DFT results

Within optB88-vdW, the neutral V_Br defect in Li2HgBr4 in P-42m (pure-element reservoirs, 28-atom supercell) (remark: doubtful: it includes the strain energy of another functional's geometry) is found to have a defect formation energy of 2.6 eV.

Within HISS, the neutral V_Al defect (next to 6 Al, 2 Nb and 4 Ti) in Ti3Nb3Al10 in Cmmm (periodic cell with 32 atoms) is found to have a D(E) averaged from about 0.4 eV below to about 0.4 eV above EF of 0.386 states/eV per atom.

a Mg4Sc5Al(1 1 0) slab in P4/mmm (t_film = 9.9 Å) was studied in r2SCAN, where its ⟨dNN⟩ equals 3.028 angstrom, its z_max − z_min of the slab's atomic positions equals 7.914 angstrom and its separation of the closest pair of atoms equals 2.910 angstrom.

Pd2Ni in I4/mmm was studied in MACE-MPA-0 (machine-learned potential), where its lowest zone-center optical phonon frequency (negative if imaginary) equals 116.7 1/cm.

Within HSE06+D3(BJ), V2NbMoS8 in Imm2 (remark: doubtful: the cells may be in different spin or electronic states, so their differences needn't come from the stated change) is found to have a D(E) averaged from about 0.4 eV below to about 0.4 eV above EF of 0.202 states/eV per atom and a spin polarisation of the electronic states near the Fermi level of 11.88 %.

Within LDA, the neutral V_In defect in YScInN3 in Imm2 (periodic cell with 30 atoms) (remark: doubtful: the moment doesn't fit the electron count, so bands are partly filled on this k-mesh) is found to have a calculated widest gap in the density of states around EF of 1.141 eV and a calculated E_gap (HOMO-LUMO) of 0.000 eV.

Within r2SCAN, Co5Ga4Ge in P4/mmm is found to have a net magnetization of 0.3 μ_B/atom.

Within PBEsol, In substituting for Si in orthorhombic ZnSiN2 in Pna21 (1 in 8) is found to have a total magnetization of the cell of 0.975 μB and a maximum local spin moment of 0.116 μB.

The Mn_Pt defect in B20 PtAl (doped with 6.25% manganese) was studied in PBEsol, where its D(E) averaged from about 0.4 eV below to about 0.4 eV above EF equals 0.240 states/eV per atom, its spin polarisation of the electronic states near the Fermi level equals -39.80 %, its total magnetization of the cell equals 3.675 μB and its maximum local spin moment equals 3.226 μB.

The (10-10) surface of ScV2B6 in P6/mmm (18.1 Å film) was studied in r2SCAN, where its ⟨dNN⟩ equals 1.922 angstrom, its z_max − z_min of the slab's atomic positions equals 16.71 angstrom and its separation of the closest pair of atoms equals 1.699 angstrom.

Y2MnGa3 in P6_3/mmc was studied in PET-OMat-S (machine-learned potential), where its C44 equals 45.46 GPa and its VRH Poisson's ratio equals 0.232.

In experiments on BN (cubic, F-43m), the electron affinity is -0.3 eV. A sheet of h-BN in P6_3/mmc (2L) was studied in LDA, where its CBM depth below vacuum equals 1.8 eV.

As measured, undoped BaSi2 (Pnma) has a band gap of 1.3 eV. Ce substituting for Ba in BaSi2 in P4332 (1 in 8) was studied in LC-ωPBE (remark: doubtful: the moment doesn't fit the electron count, so bands are partly filled on this k-mesh), where its calculated widest gap in the density of states around EF equals 2.198 eV, its calculated E_gap (HOMO-LUMO) equals 0.000 eV, its total magnetization of the cell equals 1.25 μB and its maximum local spin moment equals 1.007 μB.

The neutral V_Cu defect (site 2 of 6) in Mg3Cu8Zn in Cm (periodic cell with 36 atoms) was studied in r²SCAN+D3(BJ), where its D(E) averaged from about 0.4 eV below to about 0.4 eV above EF equals 0.342 states/eV per atom.

Within r²SCAN+D3(BJ), the Ga_Hg defect in Hg2ZnS3 in C2 (doped with 25% gallium) is found to have an a-axis length of 6.401 angstrom, a b lattice parameter of 4.437 angstrom, a c lattice constant of 8.987 angstrom, a mean distance between the dopant and its 2 nearest neighbours of 2.398 angstrom and a relative change in mean atomic volume of -3.548 %.

The O_N defect (site 4 of 6) in ScGa2Al3N6 in P3m1 (site fraction 1/18) was studied in r²SCAN+rVV10, where its total magnetization of the cell equals 0.920 μB and its maximum local spin moment equals 0.102 μB.

a Tl5Br4I(1 1 0) slab in I4/mmm (t_film = 6.6 Å) was studied in HSE06, where its calculated band-gap energy equals 3.5 eV.

Within r2SCAN, a neutral Ga vacancy (site 1 of 2) in MgPt12Ga3 in P4/mmm (32-atom cell, from the pure elements) is found to have a defect formation energy of 2.6 eV.

In experiments on Mo2Se3Te (alloy, P63/mmc), the optical gap is 1.42 eV (1 layer, photoluminescence peak). Mo2Se3Te in P2/m was studied in r²SCAN+D3(BJ), where its calculated minimum vertical band gap equals 1.175 eV.

Within HSE06, V substituting for Te (site 2 of 2) in Ag2Te2O7 in Imma (1 in 8) is found to have a substitutional energy of -3.9 eV.

Within rev-vdW-DF2, a sheet of NbW4S10 in Cm (2L) is found to have a vacuum work function of 5.9 eV.

Within HISS, a CoCuInBi(0 1 0) slab in Pmc2_1 (t_film = 16.4 Å) is found to have a D(E) averaged from about 0.2 eV below to about 0.2 eV above EF of 0.379 states/eV per atom.

Within r2SCAN, the neutral Vac_Hf defect (site 2 of 2) in Hf4VC5 in R-3m (periodic cell with 30 atoms) is found to have a D(E) averaged from about 0.4 eV below to about 0.4 eV above EF of 0.248 states/eV per atom.

a Cd2Zn3S5(1 0 0) slab in C2 (t_film = 8.8 Å) was studied in HISS, where its calculated band-gap energy equals 2.7 eV.